With GGA-PBEsol, we obtain for monoclinic Mo₂N₅Ti₂Zr (C2/m, #12) an atomic volume of 10 Å³/atom.
Calculations on the (010) surface of MgZn2O3 (Imm2) (4.8 Å film) with HSE06@PBE yield a calculated lowest direct band-gap energy E_dir of 3.929 eV. As measured, MgZn2O3 (alloy, P63mc) has a band gap of 3.99 eV (film, optical transmission).
With GGA-PBE, we obtain for a (100)-oriented tetragonal CoIrRu₂ surface (I4/mmm, #139) (3.7 Å slab) a WF of 5.0 eV.
With r2SCAN+rVV10, we obtain for a two-dimensional (2D) nanosheet of monoclinic Ge₂SeTe (P2₁/m, #11) (2 ML) (remark: doubtful: the cells may differ in a second way, such as a distortion that only some of them made, so their differences needn't come from the stated change) a VBM depth below vacuum of 4.3 eV.